compound & symmetry & system & theory & remark & heat of formation [eV per atom] & expt. \\
\hline
Sr2BaO3 & C2/c & - & r²SCAN & - & -2.9 & - \\
ScCoF6 & R-3 & - & LDA & doubtful: it includes the strain energy of another functional's geometry & -3.1 & - \\
Sc2KRbAs2O & I4mm & - & r²SCAN & - & -1.7 & - \\
SiS2 & Pa-3 & - & HSE06+D3(BJ) & doubtful: it includes the strain energy of another functional's geometry & -0.4 & SiS2 (Ibam): formation enthalpy = -250 kJ/mol (298 K, thermochemical tables) \\
Yb3InC & Pm-3m & - & r2SCAN+rVV10 & - & -0.2 & - \\
Bi4SeSTe4 & C2/m & C2/m order with 100% unlike pairs & rev-vdW-DF2 & - & -0.3 & - \\
RuCo5Mo2 & Amm2 & - & HSE06 & doubtful: it includes the strain energy of another functional's geometry & 0.5 & - \\
Al5Ga3N7As & P3m1 & - & r²SCAN & - & -1.0 & - \\
Nb3MoAl2B2 & P3m1 & - & HSE06 & - & -0.5 & - \\
NbHf2TiO8 & C222 & - & r²SCAN & - & -3.4 & - \\
Bi2HfSb & Cmc21 & - & HSE06 & - & -0.2 & - \\
Cu2Ge & Pnma & - & HSE06 & doubtful: it includes the strain energy of another functional's geometry & 0.1 & - \\